First-principles data

Calculations on CaHgPH (#186) with MS-B86bl yield a volume of 19.4 Å³/atom.
Calculations on 2H-CuAlO2 (P63/mmc) (+1.5% biaxial strain in the (10-10) plane) with HSE06 hybrid DFT yield a volume of 10.2 Å³/atom. In the lab, unstrained CuAlO2 (P63/mmc) shows a volume of 9.99 Å³/atom (diffraction).
With DFT (PBEsol), we obtain for calcium hydride (#225) (starting from the Pa-3 structure) a volume of 12.9 Å³/atom. Measurements on CaH2 (Pnma) find a volume of 11.98 Å³/atom (diffraction).
With r2SCAN meta-GGA, we obtain for Y2Al3GaN6 (P4mm) (at 5 GPa) a volume of 10.9 Å³/atom.
Calculations on TaW2Ru (#225) with r2SCAN meta-GGA yield a volume of 15.8 Å³/atom.
Calculations on LaPb2TaO6 (#87) with MACE-MPA-0 (machine-learned potential) yield a volume of 15.7 Å³/atom.
With DFT (PBEsol), we obtain for Hf2W3Ni (#5) (under an applied pressure of 8 GPa) a volume of 16.0 Å³/atom.
With DFT-LDA, we obtain for MgRuCo2C (#123) (remark: doubtful) a volume of 10.9 Å³/atom.